DFT results

Formula & Symmetry & System & Method & Remark & Result & measured \\
\hline
As1 Ni1 Zr1 & Cmcm & -1.6% isotropic strain within the (001) plane & rev-vdW-DF2 & - & average DOS within approximately ±0.2 eV of the Fermi level 0.777 states/eV per atom; E(ε) − E(0) 4.759 meV/atom; ⟨σ$_∥$⟩ (tension positive) -2.789 GPa & - \\
Cu1 Ir1 W1 & I4mm & - & AM05 & - & average DOS within approximately ±0.2 eV of the Fermi level 0.672 states/eV per atom; average v$_F$ 2.840 10⁵ m/s & - \\
Rh3 W1 & P6$_3$/mmc & - & DFT (LDA) & - & average DOS within approximately ±0.2 eV of the Fermi level 0.711 states/eV per atom & - \\
C4 Cr1 Si1 Ti2 & P3m1 & using the WTi$_2$SiC$_4$ cell parameters & DFT-PBEsol & - & average DOS within approximately ±0.2 eV of the Fermi level 0.225 states/eV per atom; spin polarization near the Fermi level 30.29 %; maximum atom-resolved spin moment 1.774 μB & - \\
α-Cr & - & - & OFR2 & - & average DOS within approximately ±0.2 eV of the Fermi level 0.653 states/eV per atom; average v$_F$ 5.452 10⁵ m/s & - \\
Cu1 O3 Y1 & Pm$\bar{3}$m & - & DFT-PBEsol & - & average DOS within approximately ±0.2 eV of the Fermi level 0.204 states/eV per atom & - \\
CsCl-type FeAl & - & -1% [110] uniaxial strain & r2SCAN+SOC & - & average DOS within approximately ±0.2 eV of the Fermi level 1.048 states/eV per atom; maximum atom-resolved spin moment 0.877 μB; max. abs. orbital moment on a single atom 0.046 μB & unstrained FeAl (Pm-3m): ordered moment 0 μB (for Fe) \\
S6 Sn2 Ta1 & C2/m & - & LDA (VWN) & - & average DOS within approximately ±0.2 eV of the Fermi level 0.196 states/eV per atom & - \\
O5 Pb2 Pd3 & Cmmm & under 15 GPa pressure & DFT-PBEsol & doubtful & average DOS within approximately ±0.2 eV of the Fermi level 0.558 states/eV per atom & - \\
L12 TaRh$_3$ & Pm$\bar{3}$m & - & DFT-PBEsol & - & average DOS within approximately ±0.2 eV of the Fermi level 0.525 states/eV per atom; average v$_F$ 5.360 10⁵ m/s; isotropic shear modulus μ (Hill approximation) 169.9 GPa; modulus of elasticity (Hill average) 427.6 GPa; C11 459.5 GPa; C12 212.2 GPa & - \\
TiRe2S4Se2 & P3m1 & on the lattice of NbRe2S4Se2 & r2SCAN+D3(BJ) & - & average DOS within approximately ±0.2 eV of the Fermi level 0.539 states/eV per atom & - \\
Cr1 Cu1 V2 & P4/mmm & - & DFT-PBEsol & - & average DOS within approximately ±0.2 eV of the Fermi level 1.007 states/eV per atom; average v$_F$ 2.427 10⁵ m/s; isotropic shear modulus μ (Hill approximation) 68.67 GPa; modulus of elasticity (Hill average) 186.2 GPa; C11 330.1 GPa; C12 116.1 GPa & - \\
rhombohedral LaNiO$_3$ & - & +1.2% [1$\bar{1}$00] uniaxial strain & hybrid DFT (HSE06) & - & average DOS within approximately ±0.2 eV of the Fermi level 0.205 states/eV per atom; E(ε) − E(0) -1.073 meV/atom; axial stress under uniaxial loading (tensile positive) 0.508 GPa & - \\
Br6 Ga1 Ti1 & R$\bar{3}$ & - & r2SCAN+SOC & - & average DOS within approximately ±0.2 eV of the Fermi level 0.295 states/eV per atom & - \\
Se1 Te1 & C2/m & - & r2SCAN+D3(BJ) & - & average DOS within approximately ±0.2 eV of the Fermi level 0.272 states/eV per atom; average v$_F$ 8.051 10⁵ m/s & - \\
rock-salt LuBi & - & ε = -1.5% along [001], all other strain components zero & rev-vdW-DF2 & - & average DOS within approximately ±0.2 eV of the Fermi level 0.150 states/eV per atom; E(ε) − E(0) 3.040 meV/atom; axial stress under uniaxial loading (tensile positive) -2.288 GPa & - \\
B3 Hf2 Nb2 & C2/m & - & DFT (r2SCAN) & - & average DOS within approximately ±0.2 eV of the Fermi level 0.409 states/eV per atom & - \\
Ag1 Au3 Cu3 In1 & P$\bar{6}$m2 & under 9 GPa pressure & LDA (VWN) & - & average DOS within approximately ±0.2 eV of the Fermi level 0.233 states/eV per atom & - \\
Co2 Ni3 Pt2 & C2/m & - & PBEsol+SOC & - & average DOS within approximately ±0.2 eV of the Fermi level 1.123 states/eV per atom; maximum atom-resolved spin moment 1.753 μB; max. abs. orbital moment on a single atom 0.082 μB & - \\
Cd2Hg2S3Te & Pmmm & - & DFT (LDA) & - & average DOS within approximately ±0.2 eV of the Fermi level 0.259 states/eV per atom & - \\
C2 In4 Se1 Sn1 & P$\bar{6}$m2 & - & TM & - & average DOS within approximately ±0.2 eV of the Fermi level 0.227 states/eV per atom & - \\
Au2 Ca2 Ga1 Sn3 & Cm & under 0.5 GPa pressure & hybrid DFT (HSE06) & - & average DOS within approximately ±0.2 eV of the Fermi level 0.284 states/eV per atom & - \\
YbPdAs & P-62m & - & LDA (VWN) & - & average DOS within approximately ±0.2 eV of the Fermi level 2.394 states/eV per atom & - \\
Au1 Co3 Hf4 & Pm & using the Hf$_4$Pt$_3$Au cell parameters & DFT-PBEsol & - & average DOS within approximately ±0.2 eV of the Fermi level 0.838 states/eV per atom & - \\